A15 triniobium aluminide (Pm3̄n, no. 223) (-1% equibiaxial strain in (110)) was studied in r2SCAN, where its density of states within about 0.2 eV of the Fermi energy equals 1.293 states/eV per atom and its average in-plane stress (tensile positive) equals -1.486 GPa.

Within HSE06, InS (P63/mmc) is found to have a calculated smallest valence-to-conduction band gap at the same k-point of 1.500 eV. In experiments on InS (orthorhombic, Pnnm), the smallest direct gap is 2.58 eV (single crystal, 10 K, optical absorption).

TiGe₃Si₂N₈ (Pm, no. 6) was studied in PBEsol, where its enthalpy of formation equals -0.68 eV/atom.

Within PBEsol, Cd6S3Se2Te (Cm) (+0.8% uniaxial strain along [010]) is found to have a distance from tellurium to the furthest atom in its first coordination sphere of 2.789 Å and an average lateral strain of -0.289 %.

marcasite-type ruthenium diphosphide (Pnnm, no. 58) was studied in r2SCAN, where its enthalpy of formation equals -0.69 eV/atom.

LaYTa2O8 (P2) (+2% biaxial strain in the (010) plane) was studied in PBEsol, where its cell parameter a equals 5.302 Å, its cell parameter along the b axis equals 5.444 Å, its c lattice constant equals 5.486 Å, its crystal density equals 7.581 g/cm³, its average nearest-neighbor distance equals 2.007 Å and its shortest Ta–neighbor distance in the first coordination shell equals 1.877 Å.

TiTa₅C₆ (P3̄m1, no. 164) was studied in PET-OMAD-S (machine-learned potential), where its Voigt–Reuss–Hill shear modulus equals 160.7 GPa, its Hill-averaged Young's modulus equals 407.4 GPa, its elastic stiffness coefficient c11 equals 495.8 GPa, its elastic stiffness coefficient c12 equals 167.5 GPa, its elastic stiffness coefficient c13 equals 214.8 GPa and its elastic stiffness coefficient c33 equals 447.5 GPa. When TiTa5C6 (alloy, Fm-3m) is measured, the Young's modulus is 544 GPa.

PtCoSi2 (Pmc21) was studied in PBE, where its cell parameter a equals 3.395 Å, its cell parameter along the b axis equals 5.960 Å, its c lattice constant equals 5.320 Å, its crystal density equals 9.569 g/cm³, its average nearest-neighbor distance equals 2.309 Å and its shortest Co–neighbor distance in the first coordination shell equals 2.278 Å.

BaCaLuAsO₆ (P4/nmm, no. 129) was studied in MACE-MPA-0 (machine-learned potential), where its enthalpy of formation equals -2.74 eV/atom.

GeSiO₄ (Cmmm, no. 65) was studied in PBEsol, where its lowest zone-center optical phonon frequency (negative if imaginary) equals 181.5 cm-1.

L10 iron palladium was studied in MEAM (force field), where its lowest zone-center optical phonon frequency (negative if imaginary) equals 128.2 cm-1.

In₂CdSnO₄ (P4mm, no. 99) was studied in HSE06 (remark: doubtful: the step to a band edge, which was taken from another method's bands, may not hold here), where its calculated smallest valence-to-conduction band gap at the same k-point equals 0.785 eV.